| Crystal | Space group | Case | Functional | Result | experimental value |
|---|---|---|---|---|---|
| Ni9Fe2Mn | P-3m1, #164 | uniaxially strained by -1.5% along [11-20] | MEAM (force field) | mean atomic volume 11.2 Å3/atom | - |
| wurtzite MgSe | P63mc | +1.8% shear strain between [0001] and [11-20] | PBEsol | orientationally averaged effective hole mass (harmonic average) 0.526 m₀; strain energy E_s 0.361 meV/atom; shear stress τ 0.247 GPa | - |
| nickel monosilicide (NiSi) | Pmmn, #59 | uniaxially strained by +1.2% along [010] | LDA | mean atomic volume 11.0 Å3/atom | unstrained NiSi (Pnma): volume = 12.10 Å³/atom (diffraction) |
| Cs2TeI6 | Fm-3m | - | LDA | mean atomic volume 40.6 Å3/atom | - |